Ca3Mg21Mn4O32 [Cmmm] | r2SCAN+U | volume: 10.3 Å³/atom
Bi1 Li2 Te1 Y1 [P3̄m1, no. 164] | r2SCAN+D4 | volume: 26.4 Å³/atom
TaO(AsO4) [P21/c] | r2SCAN meta-GGA | volume: 15.4 Å³/atom
CuTaO3 [C2/m] | r2SCAN+U+rVV10 | volume: 12.3 Å³/atom
half-Heusler ScPtSn | r2SCAN meta-GGA | volume: 21.6 Å³/atom; vs lab value: ScPtSn (P-62c): volume = 19.13 Å³/atom (diffraction)
Zn2V3AsO12 [P1] | r2SCAN meta-GGA | volume: 11.3 Å³/atom
Be1 N2 Si1 [P4̄m2, no. 115] | r2SCAN meta-GGA | volume: 8.3 Å³/atom; vs lab value: Be1 N2 Si1 (Pna21): volume = 8.36 Å³/atom (diffraction)
Ni3 Sb1 [I4/mmm, no. 139] | r2SCAN meta-GGA | volume: 12.6 Å³/atom; vs lab value: Ni3 Sb1 (Pmmn): volume = 13.02 Å³/atom (diffraction)
Ag1 Lu1 Te2 [P4̄2₁m, no. 113] | r2SCAN+rVV10 | volume: 28.2 Å³/atom
Cu1 I4 In1 [I4̄, no. 82] | HSE06 hybrid DFT | volume: 43.2 Å³/atom
Co2 Fe1 Ni1 Pt2 [Cmmm, no. 65] | r2SCAN meta-GGA | volume: 12.7 Å³/atom
Ba7 Cu8 O48 Pd1 Si16 [Cm, no. 8] | HSE06 hybrid DFT | volume: 13.9 Å³/atom
Al1 F6 In1 [R3̄, no. 148] | r2SCAN meta-GGA | volume: 12.5 Å³/atom
Ga2 La2 Te1 [R3̄m, no. 166] | r2SCAN+rVV10 | volume: 27.7 Å³/atom
MgB4 [Pnma] | r2SCAN meta-GGA | volume: 8.9 Å³/atom; vs lab value: volume = 9.04 Å³/atom (diffraction)
C2 Mn1 Mo2 [Cmcm, no. 63] | r2SCAN meta-GGA | volume: 10.7 Å³/atom
BaLa3Cu20Au4 [Pm] | DFT (PBEsol) | volume: 15.3 Å³/atom
As1 Br4 S4 Sb3 [P1, no. 1] | r2SCAN+rVV10 | volume: 26.6 Å³/atom
Li1 O4 Rb1 Sc2 [P6₃/mmc, no. 194] | r2SCAN+rVV10 | volume: 12.2 Å³/atom
Ge1 S1 [P3̄c1, no. 165] | optB86b-vdW | volume: 22.4 Å³/atom; vs lab value: Ge1 S1 (Pnma): volume = 20.48 Å³/atom (diffraction)
Mg5HfNb5O18(BO3) [Cc], no spin | r2SCANh | volume: 13.1 Å³/atom
F1 N36 Si18 W9 [P3m1, no. 156] | r2SCAN meta-GGA | volume: 12.0 Å³/atom
Cr1 Fe1 O8 P2 [C2/m, no. 12] | r2SCAN+U | volume: 10.6 Å³/atom
C3 Hg4 Zr4 [P3̄m1, no. 164] | r2SCAN meta-GGA | volume: 17.6 Å³/atom